Calculated properties

1. Th3P4-type La$_{3}$Te$_{4}$: MS2 length of lattice vector a 9.589 angstrom; vs experimental value: a = 9.628 Å (diffraction)